Simulation summary

r2SCAN run on Ti2MoB2 (space group P4/mbm) finished: volume = 11.4 Å^3/atom
r2SCAN run on Ag2MgGeO4 (space group Pc) finished: shear modulus = 19 GPa, Young's modulus = 53 GPa
r2SCAN run on CaZn2Ge2 (space group I4/mmm, No. 139) finished: volume = 19.2 Å^3/atom [experimental value: volume = 19.23 Å³/atom (diffraction)]
r2SCAN run on LaCuW2O8 (space group P-1, No. 2) finished: volume = 13.6 Å^3/atom [experimental value: volume = 13.50 Å³/atom (diffraction)]
r2SCAN run on Mn2Sc2O7 (space group Fd-3m) finished: elongation of the Wulff shape = 1, Wulff shape flatness = 1
r2SCAN run on β-Bi2Ti4O11 finished: volume = 12.2 Å^3/atom [experimental value: volume = 12.24 Å³/atom (diffraction)]
r2SCAN+rVV10 run on chalcopyrite CdSiSb2(101) surface finished: surface energy σ = 0.65 J/m2
PBEsol run on tau-boride Ti3Co20B6 finished: calculated energy gap = 0.00 eV